Formula	Symmetry	System	observed	Functional	Remark	Result
KLiTlP	No. 160	-	-	PBEsol+D3(BJ)	-	CBM effective mass 0.32 m₀
CdMg3O4	No. 166	-	-	PBEsol+U	-	theoretical bandgap energy 2.29 eV
W3MoCu2Ru10	P4/mmm	-	-	PET-OMat-S (machine-learned potential)	-	Hill shear modulus 126.4 GPa; aggregate Young's modulus Y (VRH) 328.1 GPa; elastic tensor component C11 470.0 GPa; elastic tensor component C12 106.5 GPa; elastic tensor component C13 228.0 GPa; elastic tensor component C33 373.4 GPa
thortveitite-type Mn2P2O7	-	-	volume 11.45 Å³/atom (diffraction)	PET-OMat-S (machine-learned potential)	-	volume 11.9 Å^3/atom
MgWCo4Ga2	No. 123	-	-	MS0	doubtful	optical reflectivity at a wavelength of 589 nm 52.41 %; index of refraction n for 589 nm light 4.320; k (589 nm) 2.830; index of refraction n for 193 nm light 1.958; k (193 nm) 2.220
MnCoAl4O8	No. 216	-	-	r2SCAN+rVV10	not the ground state; doubtful	hole conductivity effective mass (directional harmonic mean) 1.834 m₀
Ag2NiGeSe4	No. 82	spins ferromagnetic	-	LDA	doubtful: it includes the strain energy of another functional's geometry	E_f -0.11 eV atom⁻¹
Ru3GaGe2	P6/mmm	P6/mmm order with 30% unlike pairs	-	r2SCAN+SOC	doubtful: it includes the strain energy of another functional's geometry	energy relative to the P6/mmm ordering with 60% unlike pairs 86.98 meV/atom
VHf3S4Te4	P3m1	+3.6% shear strain between [11-20] and [0001]	-	r2SCAN	-	magnetization M 0.10 μB per atom
C16H11BrO	No. 1	-	-	r2SCAN+D3(BJ)	-	hole conductivity effective mass (directional harmonic mean) 2.603 m₀
MnPt2Sn	No. 225	-	-	r2SCAN	doubtful: the cell is unstable against strain in DFT	elastic tensor component C11 155.6 GPa; elastic tensor component C12 177.9 GPa; elastic tensor component C44 63.11 GPa
FeCo3Ni3	No. 176	-1.2% biaxial strain in the (0001) plane	-	HSE06	-	density of states within about 0.4 eV of the Fermi energy 0.363 states/eV per atom; DOS spin polarization near EF -42.07 %; largest atomic spin magnetic moment 3.215 μB
Fe5Co2Ni	No. 160	+3.6% biaxial strain in the (0001) plane	-	r2SCAN	-	volume 12.1 Å^3/atom
Na4UO5	I4/m	-	-	PBEsol	-	volume 13.1 Å^3/atom
C20H12Cl2N4O4	No. 9	-	-	r2SCAN+D3(BJ)	-	E_f -0.18 eV atom⁻¹
HfNb2TiO8	No. 10	-	-	WC	doubtful: it includes the strain energy of another functional's geometry	E_f -2.93 eV atom⁻¹
Ga4Al2N5P	No. 8	at 2 GPa	-	r2SCAN	-	median energy of optical excitations 7.162 eV
Al6AsP5	No. 8	+2% uniaxial strain along [001]	-	LAK	-	hole conductivity effective mass (directional harmonic mean) 0.376 m₀
NdNiO2	P4/mmm	-	-	PBEsol	-	magnetization M 0.75 μB per atom
Co4AgRu5	P4/mmm	-1% uniaxial strain along [100]	-	SevenNet-0 (machine-learned potential)	-	volume 12.9 Å^3/atom
CdSn4S2Te3	I4/mmm	on the lattice of PbSn4S2Te3	-	HSE06	-	density of states within about 0.2 eV of the Fermi energy 0.183 states/eV per atom
MgCdHg2S4	No. 99	-	-	PBEsol	-	E_f -0.50 eV atom⁻¹
HfCr4Ga3	P4/mmm	-	-	PBEsol	-	B0 134 GPa
C7H8Cl2O4	C2	at 2 GPa	-	HSE06+D3	doubtful: two programs disagree under rVV10	hole conductivity effective mass (directional harmonic mean) 8.723 m₀